Computed values

monoclinic Ag2 Li7 Mg5 Ni4 in #8 ((001) biaxial strain, ε = -0.5%) was studied in DFT-HSE06, where its calculated energy band gap equals 0.0 eV.
Within HSE06+D3(BJ), monoclinic F1 O1 P1 in #4 is found to have a calculated energy band gap of 5.3 eV.
PtSeS in P2/m (P2/m order with 58% unlike pairs) was studied in HSE06+D3, where its calculated energy band gap equals 1.0 eV.
Pd5NiGe4 in Pm (+1.5% uniaxial strain along [100]) was studied in DFT-HSE06, where its calculated energy band gap equals 0.0 eV.
Hf3Sn in Pm-3n was studied in DFT-HSE06, where its calculated energy band gap equals 0.0 eV.
cubic F4 Ge1 in #217 was studied in DFT (LDA), where its calculated energy band gap equals 4.7 eV.
Within DFT-PBEsol, trigonal Ni1 Rh1 Ru4 in #156 (pressure: 5 GPa) is found to have a calculated energy band gap of 0.0 eV.
monoclinic Cu1 Rh2 Ti2 Zn1 in #12 was studied in WC, where its calculated energy band gap equals 0.0 eV.
Within TPSSh, Sr3Mg2Ag2As4 in P-3m1 is found to have a calculated energy band gap of 0.7 eV.
Within DD-RSH-CAM, TiPtPb in F-43m (on the lattice of HfPtPb) is found to have a calculated energy band gap of 0.8 eV.
Within DFT-r2SCAN, tetragonal Co1 Fe5 Ni3 Pt1 in #99 ((001) biaxial strain, ε = +1.6%) is found to have a calculated energy band gap of 0.0 eV.
Within DFT-HSE06, tetragonal Al5 Ir1 Ti4 in #123 is found to have a calculated energy band gap of 0.0 eV.
rhombohedral Pb4 Sn3 Te7 in #160 ((0001) biaxial strain, ε = -1.2%) was studied in DFT-HSE06, where its calculated energy band gap equals 0.5 eV.
Within DFT-PBEsol, rhombohedral ordered SrSi0.5Ge0.5H6 in #166 is found to have a calculated energy band gap of 0.9 eV.
orthorhombic ordered Ta0.25Nb0.75O2F in #25 was studied in DFT-HSE06, where its calculated energy band gap equals 3.5 eV.
Within DD-r²SCANH, triclinic C11H17NO3 in #1 is found to have a calculated energy band gap of 7.7 eV.
Within DFT-r2SCAN, HgIn4As4Te in R3m is found to have a calculated energy band gap of 0.0 eV.
MoCo3 in P-6m2 was studied in HSE12s, where its calculated energy band gap equals 0.0 eV.
Within evGW@r²SCAN, nitronium nitrate (N2O5) (pressure: 1 GPa) is found to have a calculated energy band gap of 7.2 eV.
Within r²SCAN+D3(BJ), Al3BN2Sb2 in Pm (on the lattice of Ga3BN2Sb2) is found to have a calculated energy band gap of 0.0 eV.
monoclinic Ba1 Rb2 Se4 Sn2 in #12 was studied in DFT-r2SCAN, where its calculated energy band gap equals 0.9 eV.
trigonal Br1 Ca1 O6 Rh1 in #149 ((0001) biaxial strain, ε = -2.4%) was studied in B1WC, where its calculated energy band gap equals 2.6 eV.
trigonal ordered Mg0.5Zn0.5Se0.75Te0.25 in #156 (lattice parameters set to Cd2Zn2Se3Te values) was studied in DFT-HSE06, where its calculated energy band gap equals 1.6 eV.
Within DFT-r2SCAN, LaPtNiIn2 in P4/nmm (on the lattice of LaPtPdIn2) is found to have a calculated energy band gap of 0.0 eV.
Within DFT (LDA), Ti5MoSi2 in P-4m2 is found to have a calculated energy band gap of 0.0 eV.
Within DFT-PBEsol, CsLi3Ta4Se12 in Im-3 is found to have a calculated energy band gap of 0.0 eV.
tetragonal ordered Ge0.5Si0.5O2 in #109 was studied in QSGW, where its calculated energy band gap equals 7.2 eV.
C10H18 in P21/c (at 1 GPa) was studied in DD-r²SCANH, where its calculated energy band gap equals 9.6 eV.
CS2 in Pbcn was studied in DD-r²SCANH, where its calculated energy band gap equals 5.6 eV.
tetragonal In3 Mn1 Ni2 in #123 was studied in optPBE-vdW, where its calculated energy band gap equals 0.0 eV.
orthorhombic Ba2 S5 Sc2 in #46 was studied in B3LYP, where its calculated energy band gap equals 2.9 eV.
triclinic C18H10Cl2O2S2 in #2 was studied in r²SCAN50, where its calculated energy band gap equals 4.4 eV. In the lab, it shows an optical gap of 2.08 eV (295 K, optical spectroscopy).